First-principles data

According to r²SCAN, tetragonal KIr2Ge2 [I4/mmm] (wavelength: 633, thickness: 10) has a mean absorption of a small sphere in water from 400 to 700 nm of 16.5 μm² per μm³, a mean absorption of a small sphere in water from 700 to 1350 nm of 9.0 μm² per μm³ and a mean ε2 of the transitions between bands from 800 to 2500 nm of 10.4.

According to r²SCAN, hexagonal Re3Os [P63/mmc] has a phonon-limited resistivity at 300 K along the best direction of 11.54 μΩ cm.

According to PBEsol, Reuss's bound at 300 K, cubic DyRhBi [F-43m] has a Reuss bulk modulus at 300 K by PBEsol of 95.9 GPa.

At the r²SCAN level, tetragonal Ti2PtH2 [I4/mmm] shows a formation energy of -0.7 eV per atom.

At the r2SCAN+rVV10 level, CsKSn2 [C2/c] shows a density of 3.91 g/cm³, an energy above competing phases of 23 meV/atom and a cohesive energy of 2.55 eV/atom.

According to PBEsol, La3RhIn5 [P-62m] has a resistivity at 300 K of a square wire 8 nm wide of 98.0 μΩ cm.

According to r2SCAN+rVV10, Li3AlF6 [Pna21] has a density of 2.91 g/cm³, an energy above competing phases of -21 meV/atom and a cohesive energy of 4.90 eV/atom.

At the r2SCAN+rVV10, for the best-conducting or the mean polarisation level, MgTi2B2O2 [R-3m] shows an energy of the lowest plasmon for the best-conducting or the mean polarisation of 10.86 eV.

Experiment gives Cs2AgBiBr6 (Fm-3m) a highest zone-centre phonon of 175 cm⁻¹ (single crystal, Raman spectroscopy at 532 nm). According to r2SCAN+rVV10, cubic Cs2AgBiBr6 (cesium silver bismuth bromide) [Fm-3m] (remark: without LO-TO splitting) has a highest zone-center phonon of 182 cm⁻¹.

As measured, KSbSe2 (P-1) has a volume of 30.48 Å³/atom (diffraction). According to r²SCAN, rhombohedral KSbSe2 [R-3m] has a volume of 29 Å³ per atom.

According to r2SCAN, for the best-conducting or the mean polarisation, hexagonal RbNi3Se4 [P6/mmm] has an energy of the lowest plasmon for the best-conducting or the mean polarisation of 0.75 eV.

At the r²SCAN level, tetragonal CeThSb2N2 [P4mm] shows a volume of 23 Å³ per atom.

According to a relaxation time of 10 fs in r2SCAN with spin-orbit coupling, hexagonal YHTe [P-6m2] (temperature: 600, doping: 20) has a peak power factor with electrons at 600 K for 10 fs of 83.8 μW/(cm K²) and a peak power factor with holes at 600 K for 10 fs of 8.8 μW/(cm K²).

According to r²SCAN, hexagonal TaSbS2 [P-6m2] has a magnetic moment of 0.0 μB per atom.

At the r2SCAN+rVV10 level, tetragonal HfTa4W [P4/mmm] shows a formation energy of 0.1 eV per atom.

According to r2SCAN+rVV10, tetragonal YThTe4Cl [I4mm] has a share of sunlight that a flat surface absorbs of 55 %, a plasmonic quality −ε1/ε2 at 633 nm of 0.00, a reflectance at 633 nm of 32 % and a contrast of the reflectance between polarisations at 633 nm of 8 points.